Computed values

Q: What does HSE06 give for Ba3Mn2O3S4 (P63) (on the lattice of Ba3V2O3S4)?
A: The net spin moment is 0.50 μ_B/atom.

Q: What does r2SCAN give for Ba1 Cu1 Sb1 Te3 (#11)?
A: The average volume per atom is 33.1 Å³/atom.

Q: What does PBEsol give for Hg1 Se5 Sn4 (#87)?
A: The optical reflectance for 589 nm light is 63.37 %, the real part of the complex refractive index at 589 nm is 4.361, the k at 589 nm is 4.345, the real part of the complex refractive index at 193 nm is 1.095 and the k at 193 nm is 1.580.

Task: estimate the HSEsol result for ordered Mo$_{0.75}$W$_{0.25}$O$_3$ (#8) (ε$_{biax}$ = +1% in the (001) plane).
Answer: computed minimum direct band gap 3.090 eV

Q: What does HSE06 give for Mo1 Se4 Sn1 (#8) (at a pressure of 2 GPa)?
A: The computed E$_g$ is 0.00 eV.

Task: estimate the r2SCAN-L result for Ba1 Cu2 Se4 Si1 (#23) (uniaxially strained by +1.6% along [100]).
Answer: computed minimum direct band gap 0.944 eV
In the lab, unstrained Ba1 Cu2 Se4 Si1 (P3221) shows a band gap of 2.62 eV (powder).

Task: estimate the r2SCAN+D3(BJ)-ATM result for ScKSnS4 (Imma) (remark: doubtful).
Answer: hole effective mass m$_h$* harmonically averaged over directions 1.480 m₀

Task: estimate the HSE06 result for In2 Lu1 (#191).
Answer: mean density of states in a window of roughly ±0.2 eV centred on E$_F$ 0.345 states/eV per atom and avg. Fermi velocity v$_F$ 7.083 10⁵ m/s

Q: What does PBEsol give for UZr2O6 (C2/m)?
A: The maximum atom-resolved spin moment is 1.955 μB.

Task: estimate the LDA result for Cr1 Ga1 Ni2 (#123) (remark: without LO-TO splitting).
Answer: maximum zone-center phonon frequency (no LO-TO splitting) 294 1/cm

Task: estimate the PBEsol result for Ir1 O6 Sn1 Sr2 (#12).
Answer: v$_L$ (polycrystal) 5.394 km s⁻¹, speed of sound (shear waves, polycrystal) 2.354 km s⁻¹ and Θ$_D$ (elastic) 339.1 K

Task: estimate the LDA result for Al2 Co3 Cu1 (#156) (at a pressure of 6 GPa).
Answer: mean density of states in a window of roughly ±0.2 eV centred on E$_F$ 0.958 states/eV per atom, spin polarisation of the electronic states near the Fermi level -17.98 % and maximum atom-resolved spin moment 0.973 μB

Q: What does MACE-MPA-0 (machine-learned potential) give for Ag2 Cl6 In1 Na1 (#146) (remark: without LO-TO splitting)?
A: The maximum zone-center phonon frequency (no LO-TO splitting) is 262 1/cm.

Task: estimate the r2SCAN result for Ag2 Cu1 S4 Sb1 (#121).
Answer: average volume per atom 22.3 Å³/atom

Q: What does PBEsol+SOC give for Cd1 Co1 O1 S1 (#129)?
A: The mean density of states in a window of roughly ±0.2 eV centred on E$_F$ is 0.865 states/eV per atom, the maximum atom-resolved spin moment is 1.900 μB and the maximum absolute site-resolved orbital moment m$_{orb}$ is 0.102 μB.

Q: What does HSE06 give for Al2 Cd3 S5 Se1 (#146) (using the Zn$_3$Al$_2$S$_5$Se cell parameters)?
A: The average nearest-neighbor distance ⟨d$_{NN}$⟩ is 2.307 Å and the Cd-site bond length averaged over the 4 nearest neighbours is 2.482 Å.

Q: What does HSE06 give for potassium cobalt fluoride (#123) (uniaxial strain ∥ [001]: +1.5%, transverse dimensions constant)?
A: The net spin moment is 0.00 μ_B/atom.

Q: What does r2SCAN give for Al3 O14 Si2 Ta1 Zn3 (#150)?
A: The electron effective mass m* is 0.47 m₀.

Task: estimate the HSE06+D3 result for C$_8$H$_{12}$N$_4$ (#2) (uniaxially strained by +2.4% along [001]).
Answer: computed E$_g$ 4.84 eV

Q: What does PBEsol+SOC give for PuF3 (P63/m)?
A: The net spin moment is 1.17 μ_B/atom.

Task: estimate the rev-vdW-DF2 result for ordered Ge$_{0.375}$Si$_{0.625}$C (#156).
Answer: formation energy per atom 0.49 eV atom⁻¹

Task: estimate the HSE06 result for Al1 In1 P1 Sb1 (#11) (ε$_{biax}$ = -1% in the (001) plane).
Answer: average volume per atom 22.4 Å³/atom

Task: estimate the HSE06 result for GaAl2P3 (P3m1) (+0.8% uniaxial strain along [0001]).
Answer: computed E$_g$ 2.28 eV

Q: What does HSE06 give for gallium bismuthide (#10)?
A: The mean density of states in a window of roughly ±0.2 eV centred on E$_F$ is 0.411 states/eV per atom and the avg. Fermi velocity v$_F$ is 11.70 10⁵ m/s.